Simulation summary

Hg₇S₅Se₂ in I-4m2 by DFT-PBEsol → cell volume per atom 26.5 Å³ per atom
Cs2SeBr6 in Fm-3m, +1% biaxial strain in the (001) plane by DFT-PBE → cell volume per atom 35.6 Å³ per atom
In₄PAs₂Sb in R3m by DFT (LDA) → cell volume per atom 28.4 Å³ per atom
RuGe (ruthenium germanide) in Pm-3m by DFT-r2SCAN → cell volume per atom 13.6 Å³ per atom
SnGeO₄ in I-4m2, +1.2% uniaxial strain along [001] by DFT-r2SCAN → cell volume per atom 12.1 Å³ per atom
Bi in P6₃/mmc by PBE+D3(BJ) → cell volume per atom 30.2 Å³ per atom; vs observed: Bi (R-3m): volume = 35.07 Å³/atom (78 K, diffraction)
Hf4Sn2SiGeO16 in P-4m2 by DFT-r2SCAN → cell volume per atom 12.1 Å³ per atom
Sr2ScTaO6 in P4/mmm by DFT-PBE → cell volume per atom 13.5 Å³ per atom
LaTaN₂O in Fmmm by DFT-PBEsol → cell volume per atom 12.9 Å³ per atom
half-Heusler HfNiSi, +2.25% uniaxial strain along [001] by SCAN → cell volume per atom 15.8 Å³ per atom
ZnSiN₂ in P3m1, -0.75% biaxial strain in the (0001) plane by vdW-DF-cx → cell volume per atom 10.5 Å³ per atom
ZnGeN₂ in R3m by DFT-PBE → cell volume per atom 12.1 Å³ per atom; vs observed: ZnGeN2 (Pna21): volume = 11.40 Å³/atom (diffraction)